DFT results

According to r²SCAN, monoclinic WO2 (P21/c) (no spin) has a mass density of 10.81 g/cm3 and a cohesive energy of 6.43 eV/atom. Experiment gives WO2 (MoO2 type, monoclinic, P21/c) a density of 10.82 g/cm³ (X-ray). Experiment gives WO2 (monoclinic, P21/c) a cohesive energy of 6.6854 eV per atom (0 K).

At the r2SCAN+rVV10 level, ZnMnCrTe3 (R3m) shows a magnetization M of 0.2 Bohr magnetons per atom.

According to r²SCAN, TiVWB3 (titanium vanadium tungsten boride) (Pmn21) has an atomic volume of 10 Å^3/atom.

At the r²SCAN level, the (100) surface of MgPd8Pt71 (P4/m) shows a specific surface energy of 2.1 J/m2.

At the r2SCAN+U level, Fe2GeO5 (Pbam) shows an energy gain of the lowest magnetic state found (collinear or noncollinear) over the trial's own order of 1.2 meV per magnetic atom, an energy gain of noncollinear order at fixed geometry of 1.8 meV per magnetic atom, a relative spin angle θ for the closest neighbors that are not collinear of 105 deg, a noncollinear stabilization energy relative to the most stable collinear configuration of 1.2 meV per magnetic atom, an E(lowest coplanar or collinear) − E(noncoplanar) of 0.0 meV per magnetic atom and an EFM − E_min (minimum over collinear and non-collinear orders) of 208 meV per magnetic atom.

According to optB86b-vdW, Ca2Ti (P2/c) has a ΔHf of 0.5 eV/atom.

At the r²SCAN level, silicon tetrafluoride (SiF4) (Pbcn) shows a shear modulus of elasticity of 5 GPa and a modulus of elasticity of 13 GPa.

According to r²SCAN, Na2CdSiO4 (I-42m) has a ΔHf of -2.2 eV/atom.

According to r2SCAN+rVV10, Ga2RuOS2 (P21) has a mass density of 5.23 g/cm3, an energy above the convex hull of competing phases of 207 meV/atom and a cohesive energy of 4.51 eV/atom.

At the r2SCAN+rVV10 level, AlRhS3 (aluminum rhodium sulfide) (P21/m) shows a mass density of 4.32 g/cm3 and a cohesive energy of 4.64 eV/atom.

At the r2SCAN+rVV10 level, B-tantalum pentoxide (C2/c) (NSP calculation) shows a shear modulus of elasticity of 78.6 GPa and a modulus of elasticity of 199 GPa. Measurements on Ta2O5 (phase not stated) find a shear modulus of 58 GPa (effective C44 of textured sputtered film, surface acoustic waves) and a Young's modulus of 140 GPa (deposited film).

According to r²SCAN, LaMgNiN3 (Cm) has a magnetization M of 0.2 Bohr magnetons per atom.

At the r²SCAN level, NbPdZn2 intermetallic (C2/m) shows an atomic volume of 15 Å^3/atom.

At the r²SCAN level, InZr3N5 (indium zirconium nitride) (C2/m) shows an atomic volume of 13 Å^3/atom.

At the r²SCAN level, CaNi2 intermetallic (P6/mmm) shows a ΔHf of 0.0 eV/atom.

At the r²SCAN level, HfVB4 (hafnium vanadium boride) (Pbam) shows a shear modulus of elasticity of 195 GPa and a modulus of elasticity of 468 GPa.

At the r²SCAN level, SrTiC (strontium titanium carbide) (Pmmn) shows a mass density of 3.50 g/cm3, an energy above the convex hull of competing phases of 276 meV/atom, a cohesive energy of 5.08 eV/atom and a N(EF) of 0.45 per eV per atom.

According to r²SCAN, Hf3SbAs2 (P63/mmc) has a mass density of 10.63 g/cm3, an energy above the convex hull of competing phases of 65 meV/atom, a cohesive energy of 5.49 eV/atom and a N(EF) of 0.49 per eV per atom.

According to r2SCAN+U+rVV10, B-niobium pentoxide (C2/c) (NSP calculation) has an atomic volume of 12 Å^3/atom. Measurements on Nb2O5 (C2/c) find a volume of 11.91 Å³/atom (diffraction).

At the r²SCAN level, V2FeIr intermetallic (Pccm) shows a ΔHf of -0.4 eV/atom.

According to r²SCAN, YSi2N3 (Pnna) has a ΔHf of -1.4 eV/atom.

At the HSE06 level, rutile-type zirconia shows a calculated bandgap energy of 5.2 eV. Experimentally, ZrO2 (phase not stated) has a band gap of 6.0 eV (298 K).

According to r²SCAN, BaCr2SnS5 (barium chromium tin sulfide) (C2/m) has an atomic volume of 24 Å^3/atom.

According to r²SCAN, Cu4MoO5 (copper molybdenum oxide) (P42nm) has an atomic volume of 13 Å^3/atom.

At the r2SCAN+rVV10 level, YBiIn2O6 (Ibca) shows a mass density of 7.17 g/cm3, an energy above the convex hull of competing phases of 82 meV/atom and a cohesive energy of 5.13 eV/atom.

According to HSE06, cesium strontium bromide (CsSrBr3) (Pnma) has a calculated bandgap energy of 5.8 eV.

At the r2SCAN+rVV10 level, CuInSn2SiN4 (P21/c) shows a mass density of 6.51 g/cm3, an energy above the convex hull of competing phases of 148 meV/atom and a cohesive energy of 4.44 eV/atom.

According to r²SCAN, CaCu3O4 (Pm-3n) has an atomic volume of 11 Å^3/atom.

At the r2SCAN+DMFT at 600 K with a fixed double counting, paramagnetic level, L12 TiNi3 (double counting: fixed, bands: r2scan, kelvin: 600) shows a DMFT gap in the paramagnetic phase of 0.0 eV and a DMFT quasiparticle mass enhancement m*/mb of 1.15.

At the r²SCAN level, dihydroxyaluminum sodium carbonate (NaAl(CO3)(OH)2) (Imma) shows a ΔHf of -2.0 eV/atom. Experiment gives NaAl(CO3)(OH)2 (Imma) a formation enthalpy of -1964 kJ/mol (dawsonite, 298.15 K).

According to r²SCAN, AuSbO4 (C2/c) has a magnetization M of 0.0 Bohr magnetons per atom.

At the r²SCAN level, W7Ge3 (P42/m) shows a ΔHf of 0.3 eV/atom.